First-principles data

compound & symmetry & functional & calculated band gap [eV] & experiment \\
\hline
Sr2MgWO6 & P21/c & G0W0 with spin-orbit coupling & 5.1 & Sr2MgWO6 (I4/m): band gap = 3.6 eV (powder, diffuse reflectance) \\
rhombohedral InSnTe & R-3m & DFT-HSE06 & 0.3 & - \\
chalcopyrite silver gallium telluride & - & DD-r2SCANH with spin-orbit coupling & 1.1 & band gap = 1.32 eV (chalcopyrite, 298 K, direct) \\
Sr7AgZr8(BO3)16 & P-1 & r2SCAN0 & 3.0 & - \\
monoclinic CuPdAsSe2 & P21/c & DFT-HSE06 & 0.0 & - \\
Hf2InC MAX phase & P63/mmc & DFT-PBEsol & 0.0 & band gap = 0 eV (211 MAX phase, a metal, no gap) \\
enargite-type copper thiophosphate & - & DD-RSH-CAM with spin-orbit coupling & 2.6 & - \\
orthorhombic gallium tantalate (GaTaO4) & Pnc2 & G0W0 with spin-orbit coupling & 5.5 & GaTaO4 (P2/c): band gap = 4.61 eV (powder, diffuse reflectance) \\
orthorhombic CdZn11Ti24O60 & Imm2 & DFT-HSE06 & 4.7 & - \\
rhombohedral zinc cyanamide (ZnCN2) & R-3m & DFT-HSE06 & 3.4 & ZnCN2 (I-42d): band gap = 4.32 eV (indirect gap) \\
monoclinic scandium vanadate (ScVO4) & P2/c & DFT-HSE06 & 3.5 & ScVO4 (I41/amd): optical gap = 3.49 eV (77 K, lowest band of the luminescence excitation spectrum) \\
double perovskite lanthanum magnesium titanate & - & DFT-HSE06 & 4.9 & - \\